Compound  Functional  Calculated E<sub>gap</sub> [eV]  measured
B1 RbF  HSE06@PBE  7.56  band gap = 10.3 eV